Calculated properties

| crystal | symmetry | system | experiment | method | remark | result |
|---|---|---|---|---|---|---|
| alpha-GeSe | Pnma | 2D sheet, 1L | GeSe (orthorhombic (GeS-type, Pnma)): ionisation energy = 5.47 eV (photoemission) | DFT (PBE) | - | ionisation energy 4.47 eV |
| ordered Mg0.5Zn0.5SiO3 | R3 | Bi(Mg) defect, 1/4 substitution | - | AM05 | doubtful: it includes the strain energy of another functional's geometry | substitution energy 8.39 eV |
| TaMoN2 | P3m1 | neutral Mo(Ta) defect (site 1 of 2), relative to the pure elements, supercell of 32 atoms | - | DFT (r2SCAN) | - | energy of formation 0.88 eV |
| WNb | Cmmm | (100) facet, 8.0 Å thick | - | DFT-LDA | - | mean nearest-neighbour (NN) spacing 2.655 angstrom; distance between the top and bottom atomic planes of the slab 6.278 angstrom; min. internuclear distance 2.600 angstrom |